Calculated properties

* AlCCuFe6 in F-43m, double counting: fixed, kelvin: 600: r2SCAN+DMFT at 600 K with a fixed double counting magnetic-ion share of the DMFT DOS at the gap edge where that share is smaller (0 if gapless or if a wide band sets the gap) 0.00 %
* Ga10Se13 in R3: r2SCAN+rVV10 formation energy ΔEcp relative to the most competing phases 24 meV atom⁻¹
* CsPd2Ti4Te8 in R-3m: r2SCAN+rVV10 volume 28.0 Å3/atom
* NbSi2Ta3 in Cmmm: r²SCAN shear modulus μ 120 GPa, Young's modulus (Y) 305 GPa
* AgAl3Au2O6 in Cmcm: r²SCAN bulk modulus B 186 GPa
* orthorhombic CrO3Y: a search for hops corrected in HSE06 (with a learned potential, which alone relaxed some or all structures) (remark: here with no correction for the supercell's size) V_O hopping barrier E_mig for the easiest percolating pathway at the HSE06 level 0.96 eV
* Pt5SbSn in P4/mmm: r²SCAN shear modulus μ 44 GPa, Young's modulus (Y) 123 GPa
* Bi4O12Ti3 in I-43d: r²SCAN density ρ 6.19 g/cm³, formation energy ΔEcp relative to the most competing phases 35 meV atom⁻¹, E_coh 5.25 eV per atom [experimental value: Bi4O12Ti3 (orthorhombic, Aea2): density 7.85 g/cm³]
* CsGaSe2 in C2/m: r2SCAN+rVV10 smallest principal effective mass of holes 1.10 m_e, mh* along the heaviest direction 3.43 m_e, splitting between the spin-up and spin-down valence band maxima 0.00 eV, splitting between the top two valence bands at the VBM 0.27 eV
* 3C-CSi in F-43m: r²SCAN enthalpy of formation -0.29 eV per atom [experimental value: formation enthalpy -65.3 kJ/mol (cubic, beta, 298.15 K)]
* CrB-type CoZr, (010) slab: r²SCAN electron work function 3.75 eV
* Fe7Mo12O48Tl in P1: r2SCAN+U density ρ 3.70 g/cm³, formation energy ΔEcp relative to the most competing phases 4 meV atom⁻¹
* Mo2Ni3Pd3W in Pmmn: r²SCAN magnetic moment per atom 0.00 μB/atom
* TlGaO3 in Pna21: HSE enthalpy of formation -1.22 eV per atom
* C2NiTm in Amm2, (100) slab, no spin: r²SCAN γ_surf 1.97 J/m²
* Ac2AlGaO6 in Fm-3m: GGA-PBEsol bulk modulus B 193 GPa
* Ba23O30Sr6Zn in P1: PBE0 density ρ 5.78 g/cm³, formation energy ΔEcp relative to the most competing phases 34 meV atom⁻¹
* C13O4Zr15 in P-3m1, (0001) slab: r²SCAN γ_surf 0.09 J/m²
* Cr2Li2O7 in P-1: HSE calculated energy gap 3.67 eV
* AlInN2 in Pmc21: r²SCAN volume 12.8 Å3/atom
* Lu4Al2C5 in P-1, interstitial He: r²SCAN change in total magnetic moment of the cell on adding one He atom 0.00 μ_B
* Au5Hf12Os4Re5 in Cmmm: r²SCAN bulk modulus B 204 GPa
* BeF4Sr in I41/a: a hybrid's calculation of manganese's light (HSE06 ΔSCF on r2SCAN+U's structure, scaled to measurement) emission energy Eem of Mn²⁺ 2.52 eV
* ScZrPt6 in P63/mmc: r²SCAN enthalpy of formation -1.10 eV per atom
* Sc4Se5Te in Fdd2: r2SCAN+rVV10 enthalpy of formation -1.88 eV per atom
* AlRhTe4 in P2/m: r2SCAN+D4 volume 25.3 Å3/atom
* Ge4SbTe3 in R-3m: r2SCAN+rVV10 magnetic moment per atom 0.00 μB/atom
* LiSr2Zn2GaN4 in C2/m: HSE calculated energy gap 1.92 eV
* CuPd6PtS8 in P-4: r²SCAN shear modulus μ 36 GPa, Young's modulus (Y) 99 GPa
* Bi2SCl4 in Ima2: r2SCAN+D4 calculated energy gap 2.64 eV
* Li4N3Ta in Ibca: r²SCAN volume 10.4 Å3/atom [experimental value: volume 10.57 Å³/atom (diffraction)]
* BaCa6Bi2SiO6 in Cmcm: r²SCAN volume 20.7 Å3/atom